First-principles data

Q: What does PBE give for BaSr2Sn3O9 (P4/mmm) (ε_biax = +1.5% in the (001) plane) (remark: doubtful)?
A: The harmonic mean of the directional hole effective masses is 1.099 m0.

Task: estimate the MS2 result for CuInS2 (P3m1) (remark: doubtful: it includes the strain energy of another functional's geometry).
Answer: ΔH_f -0.40 eV atom⁻¹
Experiment gives CuInS2 (I-42d) a formation enthalpy of -222 kJ/mol (give or take 0.034, from 902 to 1,110 K, by Knudsen-cell mass spectrometry).

Q: What does HSE03 give for h-MgO (P63/mmc)?
A: The calculated minimum direct band gap is 4.730 eV.
Experimentally, MgO (magnesia, Fm-3m) has a band gap of 7.8 eV.

Task: estimate the LAK result for rock-salt lead telluride.
Answer: cell volume per atom 37.5 Å³ per atom
In the lab, it shows a volume of 33.61 Å³/atom (298 K, diffraction).

Task: estimate the PBEsol result for NbZr2O6 (P-3m1) (ε_biax = +2.4% in the (0001) plane).
Answer: ΔE vs. the undeformed cell 9.917 meV atom⁻¹ and average in-plane stress (tensile positive) 6.165 GPa

Task: estimate the PET-OMAD-S (machine-learned potential) result for LuHgAlC2 (P-4m2) (remark: without LO-TO splitting).
Answer: top zone-centre optical mode 531 cm-1

Task: estimate the r²SCAN result for InYAl2N4 (Pmm2).
Answer: calculated electronic band gap 0.87 eV

Q: What does PBEsol give for Ge5SSe2Te2 (Cm) (-4.5% biaxial strain in the (001) plane)?
A: The maximum first-shell bond length around germanium is 3.081 Å and the strain component in the direction normal to (001) is 5.931 %.

Task: estimate the rev-vdW-DF2 result for BiSbTe3 (P3m1).
Answer: cell volume per atom 33.6 Å³ per atom

Task: estimate the PBE result for Ti2HfCN2 (P3m1) (uniaxial strain ∥ [0001]: +3%).
Answer: lattice parameter along the a axis 3.088 Å, unit-cell parameter c 15.58 Å, crystal density 8.111 g/cm³, mean nearest-neighbor separation 2.185 Å, shortest center-to-vertex distance in the Ti coordination polyhedron 2.154 Å and maximum first-shell bond length around titanium 2.231 Å

Q: What does LDA+U give for strontium nickel molybdate (Sr2NiMoO6) (I4/m)?
A: The magnetization M is 0.20 μB per atom.

Task: estimate the LDA result for CuAu-ordered InGaSb2 (P-4m2).
Answer: crystal density 5.790 g/cm³, mean nearest-neighbor separation 2.682 Å, lattice parameter along the a axis 4.423 Å, unit-cell parameter c 6.276 Å and ⟨d⟩ from the Sb site to its 4 NNs 2.713 Å

Q: What does PBE give for Li2NbSbO6 (R-3) (at the lattice parameters of Li2NbBiO6)?
A: The mean nearest-neighbor separation is 2.033 Å and the ⟨d⟩ from the Sb site to its 6 NNs is 2.043 Å.

Task: estimate the revPBE result for tantalum (Ta) (Im-3m).
Answer: cell volume per atom 18.5 Å³ per atom
When it is measured, the volume is 18.06 Å³/atom (diffraction).

Q: What does HSE06 give for sodium oxide (Na2O) (Pn-3m)?
A: The calculated electronic band gap is 1.81 eV.

Q: What does PBE give for Ca3Ag3P2Bi (P-6)?
A: The crystal density is 5.887 g/cm³, the mean nearest-neighbor separation is 2.838 Å, the lattice parameter along the a axis is 7.317 Å, the unit-cell parameter c is 4.349 Å and the ⟨d⟩ from the Bi site to its 9 NNs is 3.108 Å.

Task: estimate the rVV10 result for Co2Au3In3 (P3m1) (+1.5% uniaxial strain along [0001]).
Answer: calculated electronic band gap 0.00 eV

Task: estimate the rev-vdW-DF2 result for MoReSe4 (P-6m2).
Answer: average DOS within approximately ±0.2 eV of the Fermi level 0.595 states/eV per atom, spin polarization around the Fermi energy 9.28 % and largest atomic spin magnetic moment 0.281 Bohr magnetons

Task: estimate the PBE0@PBE result for Na4SnO3 (Cc) (ε_biax = -2.4% in the (100) plane).
Answer: calculated minimum direct band gap 3.595 eV

Q: What does PBEsol give for PbRuO3 (Pm-3m)?
A: The cell volume per atom is 12.1 Å³ per atom.

Q: What does PBEsol give for SnMgS2 (P4mm)?
A: The harmonic mean of the directional hole effective masses is 0.713 m0.

Task: estimate the GW (G0W0 from PBEsol) result for rutile titanium dioxide (+1% (001) biaxial strain, out-of-plane dimension fixed).
Answer: calculated minimum direct band gap 3.336 eV
Experimentally, unstrained TiO2 (rutile, P42/mnm) has a smallest direct gap of 3.2 eV.

Q: What does GFN1-xTB (tight binding) give for In2Ga2Al3P7 (I-4m2)?
A: The cell volume per atom is 22.9 Å³ per atom.

Task: estimate the RPBE result for In2Ga2P3As (R3m) (-3% biaxial strain in the (0001) plane).
Answer: ΔE vs. the undeformed cell 18.94 meV atom⁻¹ and average in-plane stress (tensile positive) -4.189 GPa

Q: What does PET-OMat-S (machine-learned potential) give for HfTi3NbN5 (I4mm)?
A: The ΔH_f is -1.61 eV atom⁻¹.

Q: What does r²SCAN0 give for ordered Sc0.5Al0.5N (P4/mmm) (ε_biax = -2% in the (001) plane)?
A: The calculated electronic band gap is 2.83 eV.

Task: estimate the HSE06@PBE result for alpha-lithium aluminate (ε_biax = +2% in the (0001) plane).
Answer: calculated electronic band gap 7.42 eV

Q: What does PET-OMat-S (machine-learned potential) give for ordered Sn0.2Si0.8 (R-3m)?
A: The cell volume per atom is 23.2 Å³ per atom.

Q: What does PBEsol give for nickel monoaluminide (NiAl) (R-3m)?
A: The average DOS within approximately ±0.2 eV of the Fermi level is 0.392 states/eV per atom and the average Fermi velocity is 6.422 10⁵ m/s.

Task: estimate the MACE-MPA-0 (machine-learned potential) result for FeCuPdNi (Pmm2) (remark: without LO-TO splitting).
Answer: top zone-centre optical mode 239 cm-1

Task: estimate the PBE0@PBE result for normal spinel magnesium gallate.
Answer: calculated minimum direct band gap 5.788 eV

Task: estimate the PET-OMAD-S+D3(BJ) (machine-learned potential) result for monoclinic indium monoselenide (C2/m) (uniaxial strain ∥ [010]: +1.5%).
Answer: lowest optical-branch frequency at the BZ center (negative for an imaginary mode) 41.79 cm-1